First-principles data

Formula; Symmetry; System; Theory; Volume [Å³/atom]; observed
Ge2N2O; Cmc21; (010) biaxial strain, ε = -3%; GGA-PBE; 13.7; unstrained Ge2N2O (Cmc21): volume = 13.68 Å³/atom (diffraction)
AlCoSm; Pnma; -; GGA-PBE; 18.6; -
Co2PI; P-6m2; -; PBE+D2; 15.4; -
LiO; P42/mmc; -; r²SCAN; 10.3; LiO (P63/mmc): volume = 8.47 Å³/atom (diffraction)